First-principles data

A sheet of W2S2SeTe (Cm) (2 layers) was studied in MS-B86bl, where its calculated band gap equals 0.9 eV.

The (001) surface of cubic Ca2NH (calcium nitride hydride) (Fd-3m) (12.5 Å thick) was studied in r²SCAN+D3(BJ), where its calculated band gap equals 1.8 eV.

orthorhombic Rh3Sn (Fmmm) was studied in HSE12, where its calculated band gap equals 0.0 eV.

The (11-20) surface of trigonal PdNiIn3 (P-3m1) (6.7 Å thick) was studied in DFT (LDA), where its calculated band gap equals 0.0 eV.

The (010) surface of monoclinic Si (silicon) (P21/m) (3.8-Å-thick slab passivated with hydrogen) was studied in DFT-HSE06, where its calculated band gap equals 3.7 eV. Experimentally, bulk Si (diamond cubic, Fd-3m) has a band gap of 1.12 eV (300 K, absorptance spectroscopy with Tauc analysis).

A (100)-oriented slab of Ta4Cr (approx. thickness: 7 Å, orientation: {210} (parent cubic basis), substitution: V for outermost Ta) was studied in DFT-HSE06, where its calculated band gap equals 0.0 eV.

The (001) surface of monoclinic Ta2RuPt (C2/m) (14.5 Å thick) was studied in HISS+SOC, where its calculated band gap equals 0.0 eV.

orthorhombic Ru3WNi2Cu2Al8 (Fmmm) was studied in DFT-HSE06, where its calculated band gap equals 0.0 eV.

The (110) surface of tetragonal MoRh (P4/mmm) (11.5 Å thick) was studied in DFT-PBEsol, where its calculated band gap equals 0.0 eV. Experimentally, bulk MoRh (phase not stated) has a band gap of 0 eV (a metal, no gap).

The (110) surface of WRhPt (I4mm) (3.9 Å film) was studied in vdW-DF2, where its calculated band gap equals 0.0 eV.

Within DFT-HSE06, tetragonal ordered ScPt5Sb0.5As0.5 (I4/mmm) is found to have a calculated band gap of 0.0 eV.

Within HSEsol, the (110) surface of monoclinic Pd5Te (C2/m) (9.2 Å thick) is found to have a calculated band gap of 0.0 eV. Experimentally, bulk Pd5Te (phase not stated) has a band gap of 0 eV (a metal, no gap).

A 2D sheet of monoclinic ZrSn2SSe5 (Cm) (2 monolayers) was studied in HSE06+D3, where its calculated band gap equals 1.1 eV.

Within DFT-PBEsol, Rh3CoGa4 (P4/mmm) is found to have a calculated band gap of 0.0 eV.

Within GW (G0W0 from PBEsol), alpha-PbO2-type magnesium fluoride is found to have a calculated band gap of 11.4 eV. Experiment gives MgF2 (P42/mnm) a band gap of 12.2 eV.

Within DFT-HSE06, the (110) surface of monoclinic Pt5B2 (C2/c) (9.0 Å thick) is found to have a calculated band gap of 0.0 eV.